Simulation summary

wolframite-type NiMoO₄ / DFT-PBEsol (remark: not the ground state) / max. atomic spin moment ms: 1.476 μB [observed: NiMoO4 (C2/m): ordered moment = 1.45 μB (for Ni, 1.5 K, neutron powder diffraction)]
LiCrSe₂, thin film exposing the (112̄0) face, film thickness ~7 Å, {110}-oriented with respect to the parent cubic axes, Cu in place of the outermost Li / HSEsol / max. atomic spin moment ms: 3.195 μB
MgSiO₃ ilmenite, Ru_Si center, 1 out of 14 / DFT-r2SCAN (remark: doubtful) / max. atomic spin moment ms: 1.287 μB
triclinic Cs₆Na₃Ir₃OCl₁₇ (space group No. 1) / rVV10 / max. atomic spin moment ms: 0.421 μB